DFT results

- B20 RuGe, +2.25% biaxial strain in the (111) plane, other dimensions held: B3PW91 (remark: doubtful) calculated VBM–CBM gap 0.98 eV [observed: unstrained RuGe (B20 cubic, P213): band gap 0.15 eV (ceramic, electrical resistivity)]
- Zn3CdSb4P4 [P1, No. 1]: PBEsol Voigt–Reuss–Hill shear modulus 25.31 GPa, Hill-averaged Young's modulus 64.27 GPa, maximum zone-centre phonon frequency ω_max of the modelled cell 414.7 cm-1, mixing energy relative to CdSbP and ZnSbP in the C2 structure 6.885 meV atom⁻¹, ν_VRH 0.270, polycrystalline longitudinal sound velocity 3.809 km/s
- silver scandium selenide AgScSe2 [I-42d, No. 122], on the lattice of AgInSe2: HISS calculated VBM–CBM gap 2.95 eV
- La-Ga compound La3Ga2 [I4/mmm, No. 139], +1.5% biaxial strain in the (001) plane: r²SCAN electronic density of states near the Fermi level (within about 0.2 eV) 1.136 states/eV per atom, energy relative to the unstrained structure 2.163 meV atom⁻¹, half-trace of the in-plane stress tensor (compression negative) 0.686 GPa